Simulation summary

Task: estimate the GGA-PBEsol result for LuYO3 (lutetium yttrium oxide) in P2/m.
Answer: electron effective mass 0.48 m0

Task: estimate the GGA-PBEsol result for BaSrZnAs2 (barium strontium zinc arsenide) in P3m1.
Answer: Hill shear modulus 22.01 GPa, Young's modulus (Voigt–Reuss–Hill average) 55.60 GPa, stiffness matrix element C11 78.17 GPa, stiffness matrix element C12 34.60 GPa, stiffness matrix element C13 26.08 GPa and stiffness matrix element C33 42.77 GPa

Task: estimate the AM05 result for a neutral Ge vacancy (site 2 of 2) in SiGe2N4 in P21/m (28-atom cell).
Answer: total spin moment per cell 3.938 μ_B and largest local magnetic moment (spin contribution) 0.768 μ_B

Task: estimate the GGA-PBEsol result for ordered BePbAs1.5P0.5 in R3m.
Answer: computed bandgap 0.00 eV

Task: estimate the r²SCAN result for Si3C in P-4m2.
Answer: density of states N(E) averaged over approximately E_F ± 0.4 eV 0.085 states/eV per atom

Q: What does PET-OMAD-S (machine-learned potential) give for WSnTe4 (tungsten tin telluride) in Imma?
A: The atomic volume is 31.3 Å^3/atom.

When BeTe (zinc blende, F-43m) is measured, the band gap is 2.8 eV (300 K, indirect, optical reflection).
Task: estimate the RPBE result for wurtzite BeTe in P63mc.
Answer: computed width of the largest electronic gap close to E_F 2.233 eV and computed E_LUMO − E_HOMO 2.233 eV

Q: What does GGA-PBE give for a neutral nitrogen vacancy (V_N) (next to 3 Ta and 1 W) in TaWN2 (tantalum tungsten nitride) in P3m1 (biaxial ε_∥ = +0.8% on (0001), 32 atoms/cell)?
A: The average outward movement of the atoms coordinating the defect site is 0.184 Å and the maximum host-atom displacement Δr_max is 0.837 Å.

As measured, bulk C (Fd-3m) has a smallest direct gap of 7.3 eV (ultraviolet reflectance with Kramers-Kronig analysis).
Task: estimate the GGA-PBEsol result for the (110) surface of C in Fd-3m (5.0 Å film, hydrogen-capped).
Answer: computed E_g^dir 2.354 eV

As measured, ZrTiO4 (alloy, Pbcn) has a band gap of 3.65 eV (diffuse reflectance at room temperature).
Q: What does GGA-PBEsol give for ZrTiO4 in C2/m?
A: The computed bandgap is 2.60 eV.

Task: estimate the GGA-PBEsol result for a tin atom occupying a gallium lattice site (Sn_Ga) (next to 2 N) in In2Ga2NAs3 in Pm (x_Sn = 25%).
Answer: cell parameter a 6.540 Å, cell length b 3.998 Å, unit-cell parameter c 6.904 Å, average distance from the impurity site to the 2 nearest atoms 2.426 Å and per-atom volume change ΔV/V_0 3.716 %

Measurements on GaP0.5As0.5 (alloy, F-43m) find a band gap of 2.05 eV.
Task: estimate the DFT-LDA result for ordered GaP0.5As0.5 in R3m.
Answer: computed width of the largest electronic gap close to E_F 0.982 eV and computed E_LUMO − E_HOMO 0.982 eV

Task: estimate the r²SCAN result for Sc2Ge2Se5 in P-3m1.
Answer: computed bandgap 1.06 eV

Task: estimate the PET-OMat-S (machine-learned potential) result for LiZn in Pm-3m.
Answer: formation energy from the elements -0.17 eV/atom

Task: estimate the PET-OMAD-S (machine-learned potential) result for a hafnium atom occupying a zirconium lattice site (Hf_Zr) in ordered Zr0.25Ti0.75Si in Pm (site fraction 1/4).
Answer: substitution energy E_sub 0.20 eV

Task: estimate the DFT-LDA result for the (11-20) surface of wurtzite AlP in P63mc (5.8 Å film).
Answer: electron affinity (EA) 4.73 eV

Q: What does rev-vdW-DF2 give for a chlorine atom occupying a tellurium lattice site (Cl_Te) in ordered MoSSe0.5Te0.5 in P3m1 (site fraction 1/4)?
A: The cell parameter a is 3.259 Å, the unit-cell parameter c is 12.98 Å, the average distance from the impurity site to the 3 nearest atoms is 2.489 Å and the per-atom volume change ΔV/V_0 is -1.681 %.

Q: What does HSE06@PBE give for a (010) slab of ordered CdS0.5Se0.25Te0.25 in Cm (slab thickness = 4.3 Å)?
A: The electron affinity (EA) is 3.40 eV.

Q: What does DFT-LDA give for V3CN2 in P-3m1?
A: The computed bandgap is 0.00 eV.

Q: What does GGA-PBE give for SnPb2Mg3Se6 (tin lead magnesium selenide) in C2/m?
A: The hole effective mass (harmonic mean over directions) is 0.245 m0, the Hill shear modulus is 28.30 GPa, the Young's modulus (Voigt–Reuss–Hill average) is 72.22 GPa, the largest normal-mode wavenumber at the simulation cell's Brillouin-zone center is 214.7 cm-1, the enthalpy of mixing ΔH_mix from the R-3m end members PbMgSe2 and SnMgSe2 is 0.615 meV atom⁻¹ and the isotropic Poisson ratio (VRH) is 0.276.

Q: What does GGA-PBE give for a (010) slab of HfMoSi (hafnium molybdenum silicide) in Pnma (slab thickness = 6.9 Å)?
A: The density of states N(E) averaged over approximately E_F ± 0.2 eV is 0.576 states/eV per atom.

Q: What does revPBE+D3(BJ) give for a (001) slab of CsGaS2-mC16 (slab thickness = 11.0 Å)?
A: The electron affinity (EA) is 2.29 eV.

Task: estimate the GGA-PBE result for ZrMoN2 (zirconium molybdenum nitride) in P-6m2.
Answer: stiffness matrix element C13 124.5 GPa, stiffness matrix element C33 503.3 GPa and stiffness matrix element C44 75.66 GPa

Q: What does MACE-MPA-0 (machine-learned potential) give for a (11-20) slab of HfTaNbC3 (hafnium tantalum niobium carbide) in P3m1 (slab thickness = 9.5 Å)?
A: The surface energy σ is 2.84 J/m2.

Q: What does GGA-PBEsol give for a mercury atom occupying an aluminum lattice site (Hg_Al) in rhombohedral perovskite BiAlO3 (site fraction 1/8)?
A: The substitution energy E_sub is 9.37 eV.

Task: estimate the HSE result for Ba3Si4 in P42/mnm.
Answer: computed width of the largest electronic gap close to E_F 0.400 eV and computed E_LUMO − E_HOMO 0.400 eV

Q: What does GGA-PBE give for SnGeSi4 in P3m1?
A: The incompressibility is 70 GPa.

Q: What does GGA-PBEsol give for a (11-20) slab of CaCdF4 (calcium cadmium fluoride) in R-3m (slab thickness = 7.6 Å)?
A: The average nearest-neighbor distance is 2.260 Å, the film thickness measured between the outermost atomic centers is 5.804 Å and the smallest interatomic separation is 2.220 Å.

Q: What does SevenNet-0 (machine-learned potential) give for monoclinic GaAlO3?
A: The atomic volume is 10.2 Å^3/atom.

Q: What does rSCAN give for a two-dimensional crystal of WSeTe (remark: doubtful)?
A: The ionization potential is 5.57 eV.

As measured, bulk BN (hexagonal, P63/mmc) has a band gap of 5.9 eV.
Task: estimate the revPBE result for the (11-20) surface of w-BN in P63mc (6.4 Å film).
Answer: computed bandgap 3.66 eV

Task: estimate the GGA-PBEsol result for a (11-20) slab of Al2NP in P3m1 (slab thickness = 3.5 Å).
Answer: surface energy σ 0.50 J/m2